C15 NdPt2 by HSE06+D3 -> E_f -1.20 eV per atom; vs measured: formation enthalpy -293.8 kJ/mol (powder, direct synthesis calorimetry)
K2Sn2S5 (space group C2/c), on the r2SCAN+rVV10 structure by an optimally tuned hybrid with spin-orbit coupling -> calculated E_g 2.92 eV; vs measured: band gap 2.36 eV (monoclinic)
o-SiP, after r2SCAN+rVV10 structural relaxation by evGW0 -> calculated E_g 2.18 eV; vs measured: band gap 1.71 eV
Ba2SmInSe5 (barium samarium indium selenide) (space group Cmc2_1, no. 36) by vdW-DF3-opt2 -> lattice constant a 4.301 angstrom, unit cell dimension b 18.828 angstrom, length of lattice vector c 13.247 angstrom; vs measured: a = 4.287, b = 18.805, c = 13.25 Å (153 K, diffraction, on the paper's own axes)
TeCl4 (space group C2/c, no. 15) by PBE0 (remark: it relaxed far from the starting structure) -> calculated E_g 4.86 eV
chromite (FeCr2O4) by RPBE -> lattice constant a 8.477 angstrom; vs measured: a = 8.37 Å (H1_1 (spinel type), diffraction)
Na2In2SiS6 (space group Cc, no. 9) by GGA-PBE -> calculated direct gap E_g^dir 2.30 eV; vs measured: band gap 3.27 eV (monoclinic)
rhodochrosite (MnCO3) (space group R-3c) by BLYP -> elastic tensor component C33 109 GPa, elastic tensor component C44 31.2 GPa, elastic tensor component C66 49.1 GPa; vs measured: C33 133 GPa (Brillouin scattering), C44 44.5 GPa (Brillouin scattering), C66 66 GPa (Brillouin scattering)
AuTeI (space group P2_1/c, no. 14) by GGA-PBEsol -> calculated direct gap E_g^dir 0.97 eV; vs measured: optical gap 0.9 eV (approximate value, spectral reflectance)
Li2ZnGe (space group F-43m), on the r2SCAN structure by CAM-B3LYP -> calculated direct gap E_g^dir 3.27 eV
CaBi2 (space group Cmcm) by B3LYP -> lattice constant a 4.846 angstrom, unit cell dimension b 18.136 angstrom, length of lattice vector c 4.521 angstrom; vs measured: a = 4.721, c = 4.619 Å (ZrSi2-type orthorhombic, 273 K, Cmcm setting, powder X-ray diffraction, on the paper's own axes)
Li2TiGeO5 (space group P4/nmm) by r2SCAN meta-GGA (remark: of the electrons alone, at long wavelengths) -> n_max − n_min 0.0806
LiZnN (lithium zinc nitride) (space group F-43m, no. 216) by HSE06 hybrid DFT -> lattice constant a 4.869 angstrom; vs measured: a = 4.89 Å (C1 type, ordered)
CsCl-type CsAu (space group Pm-3m, no. 221) by r²SCANh -> E_f -0.36 eV per atom
Nd2Ti2O7 (neodymium titanium oxide) (space group P2_1, no. 4) by PBE0 -> lattice constant a 7.643 angstrom, unit cell dimension b 5.475 angstrom, length of lattice vector c 13.105 angstrom, β 98.45 degrees; vs measured: a = 7.675, b = 5.466, c = 13.005 Å (monoclinic layered perovskite, ceramic, X-ray diffraction, on the paper's own axes)
Magnéli phase W18O49 by r²SCANh -> E_f -2.25 eV per atom; vs measured: formation enthalpy -13800 kJ/mol (monoclinic)